Computed values

compound & space group & system & method & mean atomic volume [Å³/atom] & experimental value \\
\hline
Li$_2$MnV$_3$O$_8$ (lithium manganese vanadium oxide) & R3m & uniaxially strained by -1.5% along [0001] & DFT (PBE) & 10.2 & - \\
ordered Ga$_{0.5}$Al$_{0.5}$Sb & R3m & - & DFT (PBE) & 30.2 & - \\
TaNbSe8 & P422 & +1.6% biaxial strain in the (001) plane & DFT (PBE) & 23.9 & - \\
GeSi$_5$ & P2/m & at 3 gigapascals & r2SCAN meta-GGA & 19.9 & - \\
Mg3Zn5O8 & P3m1 & - & DFT (PBE) & 12.3 & - \\
wurtzite boron nitride & - & - & rev-vdW-DF2 & 5.9 & BN (F-43m): volume 5.91 Å³/atom (diffraction) \\
intermetallic PbSn$_2$ & P2 & - & DFT (PBEsol) & 28.4 & - \\
CdZnSSe & R3m & - & r²SCAN+SOC & 24.0 & - \\
KLaSn$_2$O$_6$ (potassium lanthanum tin oxide) & P4/mmm & (001) in-plane biaxial strain of +0.8% & r2SCAN meta-GGA & 13.6 & - \\
Ba$_2$PbTiO$_6$ (barium lead titanium oxide) & Fm$\bar{3}$m & - & SevenNet-l3i5 (machine-learned potential) & 14.7 & - \\
ordered Mg$_{0.25}$Zn$_{0.75}$O & P3m1 & (0001) in-plane biaxial strain of +1% & DFT-LDA & 11.6 & - \\
BaTiO3 & C2221 & +0.5% uniaxial strain along [001] & DFT (PBE) & 13.9 & unstrained BaTiO3 (R3m): volume 12.84 Å³/atom (diffraction) \\